formula  symmetry  system  method  cell volume per atom [Å³ per atom]  observed
Sr$_2$In$_6$Cd  P-3m1, trigonal  -  r2SCAN+rVV10+SOC  27.3  -
MgZrZn  P4/nmm  -  r²SCAN  19.5  -
AuAl  P2$_1$/m, monoclinic  -  HISS  16.9  -
TaTiSi  P4/nmm, tetragonal  -  HSE  16.4  -
Cu$_4$Rh  I4/m, tetragonal  -  r²SCAN  12.0  -
AlB2-type yttrium disilicide  -  uniaxially strained by +2% along [0001]  mBEEF  19.0  unstrained YSi2 (P6/mmm): volume 17.53 Å³/atom (diffraction)
MgTl$_2$CdF$_6$  P4/mmm, tetragonal  -  r²SCAN  15.5  -
LuScTa$_2$O$_8$  P2, monoclinic  -  GGA-PBEsol  12.0  -
Li$_2$Au$_2$SeS  C2/m, monoclinic  (010) in-plane biaxial strain of +0.5%  HSE  24.1  -
C$_4$H$_6$N$_6$Se$_3$  C2/c, monoclinic  -  rVV10  12.5  -
Ca$_2$TiGeO$_6$  I4/m, tetragonal  -  rigid-ion Morse (force field)  10.9  -
Cu2MnZrS4  Fmm2  -  HISS  20.9  -